r2SCAN+SOC predicts that hcp yttrium has a V/N of 33.5 Å³/atom. As measured, it has a volume of 33.79 Å³/atom (diffraction).
HSE06 predicts that Heusler Co2FeGe has an elastic stiffness coefficient c44 of 137.0 GPa, a maximum spin magnetic moment on a single atom of 3.309 Bohr magnetons, a Poisson's ratio (Hill) of 0.273, an isotropic aggregate V_P of 6.213 km/s, a speed of sound (shear waves, polycrystal) of 3.473 km/s and a Debye temperature (elastic) of 507.2 K.